Within r2SCAN, LiZnSbO4 in I-4, tetragonal is found to have a calculated E_g^dir of 2.607 eV. Within r2SCAN+D3(BJ), LaZnPO in R-3m, rhombohedral (uniaxial strain ε = -4.5% along [11-20]) is found to have an average volume per atom of 17.8 Å³ per atom. Within r2SCAN+SOC, AgK2Rb2F5 in C2/m, monoclinic is found to have a formation energy per atom of -2.52 eV per atom. Within PBEsol, La2PtAu in R3m, rhombohedral is found to have a room-temperature resistivity of 33.4 μΩ-cm. Na3O4F in I4/mmm, tetragonal was studied in HSE06, where its average volume per atom equals 12.1 Å³ per atom. Within PBEsol, Sc5Co4Cu in P4/mmm is found to have a calculated E_gap of 0.00 eV. Cs2O in P4_2/mnm, tetragonal was studied in HSE06, where its calculated E_g^dir equals 1.673 eV. Experiment gives Cs2O (R-3m) a smallest direct gap of 2.2 eV (powder, 4.2 K, optical absorption). Within r2SCAN, Na2AgInSe2 in P-6m2, hexagonal is found to have a calculated E_gap of 0.00 eV. Within r2SCAN, InSeS in P2_1/c, monoclinic is found to have a formation energy per atom of -0.54 eV per atom. Within SevenNet-0 (machine-learned potential), Ta2VN3 in Amm2, orthorhombic is found to have a wavenumber of the lowest-lying optical phonon at the Brillouin zone centre (negative if imaginary) of 82.91 1/cm. Within optB88-vdW, HfS3 in P2_1/m, monoclinic is found to have an average volume per atom of 20.7 Å³ per atom. KSbSe2 in C2/c, monoclinic was studied in PET-MAD-S 1.6 (machine-learned potential), where its wavenumber of the lowest-lying optical phonon at the Brillouin zone centre (negative if imaginary) equals 34.61 1/cm, its orientation-averaged phonon thermal conductivity at room temperature equals 0.830 W/mK and its directionally averaged lattice thermal conductivity at room temperature without isotope scattering equals 0.835 W/mK. V3Ni2 in I4/mmm, tetragonal was studied in HSE06, where its electronic density of states near the Fermi level (within about 0.2 eV) equals 0.630 states/eV per atom. Within PBEsol, Zn4InGaO7 in P63/mmc (+2% uniaxial strain along [1-100]) (remark: doubtful) is found to have a static dielectric constant ε_0 of 11.4. Ti6IrBi in Pm-3 (+1.5% biaxial strain in the (001) plane, other dimensions held) was studied in PET-OMat-S (machine-learned potential), where its strain energy equals 7.231 meV atom⁻¹ and its mean in-plane stress σ_∥ (positive = tensile) equals 4.330 GPa. Ba2CuSi in R3m (on the lattice of Ba2PtSi) was studied in AM05, where its electronic density of states near the Fermi level (within about 0.2 eV) equals 0.763 states/eV per atom and its ⟨v_F⟩ equals 2.858 10⁵ m/s. Within LDA, hexagonal diamond Si in P63/mmc (-2% biaxial strain in the (11-20) plane) is found to have a calculated E_gap of 0.00 eV. Measurements on unstrained Si (4-layer polytype, P63/mmc) find a band gap of 1.2 eV (optical transmission). Within r2SCAN+SOC, Zr3TaCN3 in Amm2, orthorhombic is found to have a formation energy per atom of -1.55 eV per atom. Within HSE06, zinc blende Sn0.5Ge0.5 (+3% (001) biaxial strain) (remark: doubtful) is found to have a calculated E_g^dir of 0.383 eV. KSr2O6I in R-3, rhombohedral (-0.75% (11-20) biaxial strain) was studied in PBEsol, where its static dielectric constant ε_0 equals 10.3. Within r2SCAN+D3(BJ)-ATM, Cd3Mg3S2Se4 in P3m1, trigonal (remark: without LO-TO splitting) is found to have a highest optical phonon frequency at Γ of 375 1/cm. VIrCo in P63/mmc (+1.5% biaxial strain in the (0001) plane) was studied in r2SCAN, where its wavenumber of the lowest-lying optical phonon at the Brillouin zone centre (negative if imaginary) equals 106.1 1/cm. Ni4N in Pm-3m was studied in CHGNet 0.3.0 (machine-learned potential), where its average volume per atom equals 10.3 Å³ per atom. BaSrAuBi in F-43m, cubic was studied in HSE06, where its c44 equals 13.53 GPa, its ν_VRH equals 0.274, its speed of sound (longitudinal, polycrystalline) equals 2.754 km s⁻¹, its isotropic aggregate V_S equals 1.538 km s⁻¹ and its Debye temperature from elastic constants equals 156.9 K.